Computed values

Task: estimate the MACE-MPA-0 (machine-learned potential) result for tetragonal LiSnH₃ (P4mm).
Answer: ΔEf 0.18 eV per atom

Q: What does DFT-PBE give for trigonal Cd₄S₃Se (P3m1) (at 4 GPa) (remark: without LO-TO splitting)?
A: The highest-frequency Γ mode without LO–TO splitting is 303 cm-1.

Q: What does GLLB-SC give for SiGe3O8 (C2) (+2% uniaxial strain along [010], other dimensions held)?
A: The orientationally averaged effective hole mass (harmonic average) is 3.524 m_0.

Task: estimate the DFT-PBE result for monoclinic ZrTi₃Si₄ (Pm) (+2.25% shear strain between [001] and [010]).
Answer: mean NN distance 2.506 Å, min. Zr–1NN distance 2.638 Å and d_max from Zr to its first coordination shell 2.872 Å

Q: What does WC give for wurtzite gallium phosphide (+1.5% uniaxial strain along [1-100])?
A: The orientationally averaged effective hole mass (harmonic average) is 0.254 m_0.
Experimentally, unstrained GaP (zincblende, F-43m) has a hole mass of 0.5 m_e (300 K).

Task: estimate the SevenNet-l3i5 (machine-learned potential) result for rhombohedral Bi₂FeAlO₆ (R3̄) (+2% biaxial strain in the (0001) plane).
Answer: cell volume per atom 12.3 A^3/atom

Task: estimate the DFT (LDA) result for tetragonal Ta₄C₅ (I4/m) (+1% biaxial strain in the (001) plane).
Answer: electronic density of states near the Fermi level (within about 0.2 eV) 0.372 states/eV per atom

Q: What does DFT (LDA) give for a sheet of SnGeSe2 (-1% uniaxial strain along a shortest lattice vector) (remark: without LO-TO splitting)?
A: The highest-frequency Γ mode without LO–TO splitting is 224 cm-1.

Q: What does DFT-PBE give for a free-standing 2D crystal of GeSb₂S₄ (remark: doubtful: the gap is so narrow that the bands may be crossed or inverted)?
A: The computed E_gap is 0.04 eV.

Q: What does PET-OMAD-S (machine-learned potential) give for hexagonal LiCdC₁₂ (P6/mmm)?
A: The ΔEf is 0.00 eV per atom.

Q: What does DFT-PBEsol give for orthorhombic Ti₄CN₃ (Cmmm)?
A: The cell volume per atom is 9.5 A^3/atom.

Q: What does DFT-PBE give for NiAs-type vanadium phosphide (P6₃/mmc)?
A: The cell volume per atom is 13.4 A^3/atom.
Experimentally, it has a volume of 13.62 Å³/atom (diffraction).